DFT results

chalcopyrite CuGaSe2 (I-42d) / HSE06 / calculated widest DOS gap near the Fermi level E_F 1.358 eV / calculated E_LUMO − E_HOMO 1.358 eV; vs measured: band gap 1.68 eV (chalcopyrite)
ordered ZnS0.75Te0.25 (Cm) / HSE06 / calculated widest DOS gap near the Fermi level E_F 1.868 eV / calculated E_LUMO − E_HOMO 1.868 eV
ordered Ba0.25Sr0.75O (Cmmm), Pb_Ba center, 1/4 substitution / DD-r2SCANH / calculated widest DOS gap near the Fermi level E_F 4.721 eV / calculated E_LUMO − E_HOMO 4.721 eV
LiNbO2 (P63/mmc), Na substituting for Li, 25% Na / evGW@r2SCAN (remark: doubtful) / calculated widest DOS gap near the Fermi level E_F 2.645 eV
Ni2TiZrGe2 (R3m) / HSE06 / calculated widest DOS gap near the Fermi level E_F 0.831 eV / calculated E_LUMO − E_HOMO 0.831 eV
BeO (P42/mnm) / HSE12 / calculated widest DOS gap near the Fermi level E_F 9.717 eV / calculated E_LUMO − E_HOMO 9.717 eV; vs measured: BeO (wurtzite, P63mc): band gap 10.6 eV
Cd2Zn2S3Se (Fmm2), Cu substituting for Zn, 10% Cu / HSE06 / calculated widest DOS gap near the Fermi level E_F 1.245 eV / calculated E_LUMO − E_HOMO 0.883 eV / total spin magnetic moment of the cell 1 Bohr magnetons / maximum local spin moment 0.519 Bohr magnetons
AgRbC2 (P4/mmm), As_C center, 1/16 substitution / DD-RSH-CAM (remark: doubtful) / calculated widest DOS gap near the Fermi level E_F 2.301 eV
H8CdC4N6S4 (P-1), neutral S_C center (2-fold site), periodic cell with 46 atoms / rev-vdW-DF2 / calculated widest DOS gap near the Fermi level E_F 1.850 eV / calculated E_LUMO − E_HOMO 1.850 eV
chalcopyrite MgSiP2 (I-42d), Sb substituting for Mg, 1 in 16 / r2SCAN50 (remark: doubtful: the k-mesh, or the interpolation on it, may be too coarse) / calculated widest DOS gap near the Fermi level E_F 2.016 eV / calculated E_LUMO − E_HOMO 2.016 eV; vs measured: undoped MgSiP2 (chalcopyrite, I-42d): band gap 2.03 eV (298 K, pseudodirect, E perpendicular to c, photoconductivity)
antifluorite Li2O, Pd_Li center, 1/32 substitution / sX-LDA / calculated widest DOS gap near the Fermi level E_F 2.469 eV / calculated E_LUMO − E_HOMO 1.526 eV / total spin magnetic moment of the cell 1 Bohr magnetons / maximum local spin moment 0.742 Bohr magnetons; vs measured: undoped Li2O (Fm-3m): band gap 8.0 eV (single crystal)
magnesium bismuth oxide (MgBi₂O₆) (P4₂/mnm, No. 136), iridium-for-bismuth substitution, 1/8 substitution / r2SCANh / calculated widest DOS gap near the Fermi level E_F 0.694 eV / calculated E_LUMO − E_HOMO 0.694 eV / total spin magnetic moment of the cell 2 Bohr magnetons / maximum local spin moment 0.977 Bohr magnetons; vs measured: undoped MgBi2O6 (P42/mnm): optical gap 1.61 eV (diffuse reflectance)